First-principles data

GW (G0W0 from r2SCAN) run on clinopyroxene ZnSiO3 (C2/c) finished: computed E_gap = 6.63 eV
DD-r2SCANH with spin-orbit coupling run on sodium niobium oxide NaNbO₃ (No. 161) finished: computed E_gap = 5.11 eV [lab value: NaNbO3 (Pbcm): band gap 3.78 eV (295 K, spectroscopic ellipsometry)]
HSE06 run on lithium copper sulfide LiCuS (No. 67) finished: computed E_gap = 2.25 eV [lab value: LiCuS (phase not stated): optical gap 2.0 eV (assuming indirect transition, sputtered film, optical transmission and reflection)]
DD-r2SCANH with spin-orbit coupling run on LaInS2 (R-3m) finished: computed E_gap = 2.28 eV